As measured, CdTe (F-43m) has a volume of 34.01 Å³/atom (diffraction). When zinc blende cadmium(II) telluride [F-43m, No. 216] is calculated with SevenNet-l3i5 (machine-learned potential), the V/N is 36.4 Å^3/atom.
When tetragonal Li2PtF6 (lithium hexafluoroplatinate(IV)) [P4_2/mnm, No. 136] is calculated with HSE06@PBE, the theoretical Eg is 4.72 eV.
Experiment gives CdSe (Fm-3m) a bulk modulus of 74 GPa (6-coordinate, high-pressure phase). When CdSe [Fm-3m] is calculated with optB88-vdW, the bulk modulus B is 62 GPa.
When a neutral vacant Al site (Va_Al) in trigonal Sc2AlN3 [P-3m1, No. 164] (48-atom host supercell) is calculated with DFT (r2SCAN) (remark: doubtful: the moment doesn't fit the electron count, so bands are partly filled on this k-mesh), the cell spin magnetic moment is 2.687 μB and the highest spin moment of any atom is 0.274 μB.
We ran rev-vdW-DF2 on the (11-20) hexagonal Nb2MoCN2 surface [P-6m2, No. 187] (film thickness 7.4 Å) (remark: doubtful: it includes the strain energy of another functional's geometry) and found that its surface energy per unit area is 2.99 J/m^2.
We ran AM05 on a neutral Se-on-S antisite in a sheet of HfSSe (36-atom cell) and found that its E_vac − E_CBM is 5.12 eV.
We ran DFT (PBEsol) on full-Heusler FeCo2Si and found that its theoretical Eg is 0.00 eV.
When a Ca-for-Na substitution (Ca_Na) in trigonal NaLi2H3 [P-3m1, No. 164] (sublattice concentration 1/9) is calculated with DFT (PBEsol), the lattice parameter a is 3.069 Å, the length of lattice vector c is 7.444 Å, the avg. dopant–NN distance (6 neighbors) is 2.273 Å and the relative change in volume per atom is 2.221 %.
As measured, bulk Te (P3121) has a band gap of 0.33 eV (298 K). When the (10-11) trigonal tellurium surface [P3_121, No. 152] (film thickness 9.5 Å) is calculated with DFT (PBE) (remark: doubtful: the gap is so narrow that the bands may be crossed or inverted), the theoretical Eg is 0.09 eV.
When a (100) film of IrPtSi2 (about 7 Å thick (on the ordered crystal's own axes), with Ru for the outermost Ir) is calculated with DFT (PBEsol), the density of states within about 0.2 eV of the Fermi energy is 0.522 states/eV per atom.
When an atomically thin sheet of monoclinic PbSnBr4 [C2/m, No. 12] (layer count 1) is calculated with WC (remark: doubtful: it includes the strain energy of another functional's geometry), the formation energy from the elements is -1.00 eV per atom.
When the (100) orthorhombic InGaP2 surface [Pmn2_1, No. 31] (film thickness 10.0 Å) is calculated with PBE+D3(BJ) (remark: doubtful: it includes the strain energy of another functional's geometry), the surface energy per unit area is 0.88 J/m^2.